First-principles data

fluorite-type LaH2 [Fm-3m] by PBEsol => ΔE_f -0.67 eV per atom [observed: formation enthalpy = -208 kJ/mol (298 K)]
TiNiGe half-Heusler by LDA => ΔE_f -0.79 eV per atom
Ge1 Nb1 Si3 W1 [P4mm, tetragonal] by r2SCAN => ΔE_f -0.29 eV per atom
PbBe2P2 (lead beryllium phosphide) [P-3m1, trigonal] by PBEsol => ΔE_f -0.13 eV per atom
TaV intermetallic [Pm-3m, cubic] by PBEsol => ΔE_f 0.03 eV per atom
alpha-Li3Sb by BLYP+D3(BJ) => ΔE_f -0.80 eV per atom
HfZrCAs [P4/mmm] by r2SCAN => ΔE_f -0.72 eV per atom
LiAsCl6 [R-3] by PBEsol => ΔE_f -0.79 eV per atom
ZrTaB2 (zirconium tantalum boride) [P4/mmm, tetragonal] by PBEsol => ΔE_f -0.55 eV per atom
Sc3PtAu2 intermetallic [P-3m1, trigonal] by r2SCAN (remark: doubtful: it includes the strain energy of another functional's geometry) => ΔE_f -1.02 eV per atom
NbV2B6 (niobium vanadium boride) [R-3m, rhombohedral] by PET-OMAD-S (machine-learned potential) => ΔE_f -0.76 eV per atom
K3NaI4 [Pm-3m] by PBEsol => ΔE_f -1.56 eV per atom
In3 N1 P2 [Imm2, orthorhombic] by PBE (remark: doubtful: it includes the strain energy of another functional's geometry) => ΔE_f -0.04 eV per atom
chalcopyrite LiInTe2 [I-42d, tetragonal] by PBEsol => ΔE_f -0.58 eV per atom
TiNbCu2 intermetallic [Pmmm, orthorhombic] by PBEsol => ΔE_f 0.00 eV per atom
As1 B2 In1 P2 [P3m1, trigonal] by PET-OMat-S (machine-learned potential) => ΔE_f 0.11 eV per atom
Mo3Al intermetallic [Immm, orthorhombic] by PBEsol => ΔE_f -0.09 eV per atom
WSiN2 [P3m1] by PBE (remark: doubtful: it includes the strain energy of another functional's geometry) => ΔE_f -0.69 eV per atom
Al2 As1 Ga1 N4 [I-42m, tetragonal] by PBEsol => ΔE_f -0.53 eV per atom
CsHgBr3 (cesium mercury bromide) [Pm-3m, cubic] by SCAN => ΔE_f -1.24 eV per atom
VTaNbC3 [I4mm] by MACE-MPA-0 (machine-learned potential) => ΔE_f -0.52 eV per atom
A15 V3Ge by PBE => ΔE_f -0.33 eV per atom [observed: formation enthalpy = -141.2 kJ/mol, or -0.3659 eV/atom (cubic, 298 K)]
MgSb2 (magnesium antimonide) [I4/mcm, tetragonal] by MACE-MPA-0 (machine-learned potential) => ΔE_f -0.03 eV per atom
Nb3Al intermetallic [Immm, orthorhombic] by LAK (remark: doubtful: it includes the strain energy of another functional's geometry) => ΔE_f -0.15 eV per atom [observed: Nb3Al (Pm-3n): formation enthalpy = -77 kJ/mol (powder, 298 K, Knudsen effusion vapour pressure)]